First-principles data

compound & symmetry & case & method & remark & maximum site-projected spin moment [μB] & measured \\
\hline
Mn2NiO8 & P-3 & sheet, 2 layers & LDA & - & 1.250 & - \\
strontium cobalt tungsten oxide Sr2CoWO6 & #87 & (100) facet, 5.5 Å thick & r2SCAN+rVV10 & not the ground state & 2.376 & - \\
molybdenum indium oxide MoInO4 & #65 & (010) facet, 13.6 Å thick & vdW-DF-C09 & - & 0.839 & - \\
MnSb4Se7 & #12 & - & PBEsol & not the ground state & 4.218 & - \\
α-BiFeO3 & - & - & PBEsol+U & - & 4.147 & ordered moment = 4.11 μB (rhombohedrally distorted perovskite, single crystal, for Fe) \\
lithium manganese fluoride LiMnF4 & #14 & - & r2SCAN+rVV10 & - & 3.424 & - \\
CaB2N3H13 & #14 & substitutional carbon on the nitrogen site (CN) (site 3 of 3), sublattice concentration 1/12 & rVV10 & doubtful: two programs disagree under rVV10 & 0.204 & - \\
In8P7Sb & #160 & neutral indium-site vacancy (VIn) (site 1 of 8), 48-atom supercell & CAM-B3LYP & - & 0.556 & - \\
chromium manganese oxide Cr3Mn3O8 & #12 & - & r2SCAN & not the ground state & 4.144 & - \\
MgSc2MnO6 & R-3 & (11-20) surface, 10.5 Å film & r2SCAN+rVV10 & - & 2.612 & - \\
H4MnO2Br2 & C2/m & - & PBEsol & not the ground state & 4.202 & - \\
InNbO3 & - & neutral Nb vacancy in a sheet, 30-atom cell & PBEsol & doubtful: differences from other cells or methods may come from unequal k-meshes, smearings or other settings & 0.156 & - \\
rubidium nickel indium chloride RbNiInCl6 & #149 & (11-20) facet, 12.7 Å thick & SOGGA & - & 1.460 & - \\
sodium manganese oxide NaMn3O6 & #12 & (010) facet, 12.6 Å thick & PBEsol & - & 3.116 & - \\
layered perovskite Sr2TiO4 & - & substitutional molybdenum on the titanium site (MoTi), sublattice concentration 1/5 & HSE06 & doubtful: differences from other cells or methods may come from unequal k-meshes, smearings or other settings & 1.509 & - \\
cesium cobalt oxide CsCo3O6 & #12 & (100) facet, 9.4 Å thick & HSE06 & - & 1.146 & - \\
Li8TeSe3O16 & #3 & neutral lithium-site vacancy (VLi) (site 5 of 5), 28-atom supercell & PBEsol & doubtful: the cell, or its vacuum, may be too small for this result & 0.401 & - \\
BiInSb2Te6 & - & substitutional arsenic on the tellurium site (AsTe) (next to 1 In and 2 Sb) in a sheet, sublattice concentration 1/12 & HLE17 & - & 0.170 & - \\
FePt3Ga & C2/c & (010) surface, 7.2 Å film & HSE06 & - & 3.533 & - \\
SrMoNiP2 & I-4m2 & (100) surface, 3.9 Å film & HSE06 & doubtful: differences from other cells or methods may come from unequal k-meshes, smearings or other settings & 1.406 & - \\
hexagonal GaP & - & substitutional tellurium on the gallium site (TeGa), sublattice concentration 1/18 & DD-PBE0 & - & 0.188 & - \\
potassium copper vanadium selenide K2CuVSe4 & #70 & (100) facet, 5.5 Å thick & HISS & - & 2.109 & - \\
Ba2CuSi2O7 & #113 & - & PBEsol+U+D3(BJ) & - & 0.721 & - \\
Rh2O3(II)-type Fe2O3 & - & substitutional carbon on the oxygen site (CO) (site 1 of 2), sublattice concentration 1/24 & HSE06 & - & 4.145 & - \\
strontium vanadium oxide SrV3O7 & #59 & - & TASK & - & 1.146 & - \\
Cd4FeOTe4 & #82 & - & r2SCAN & - & 3.376 & - \\
KMnSbI6 & #149 & - & HISS & - & 4.747 & - \\
HfZr2TiMo2O12 & #1 & - & SCAN+rVV10 & - & 1.677 & - \\
scandium indium chromium oxide ScIn2CrO6 & #146 & - & AK13 & - & 2.943 & - \\
In2Al5P4As3 & #160 & neutral arsenic-site vacancy (VAs) (site 3 of 3), 42-atom supercell & r2SCAN & - & 0.119 & - \\
MnGe4Se5 & - & thin film exposing the (100) face, roughly 9 angstroms thick & SOGGA & - & 4.206 & - \\
ZnFePO5 & #2 & - & mTASK & - & 4.274 & - \\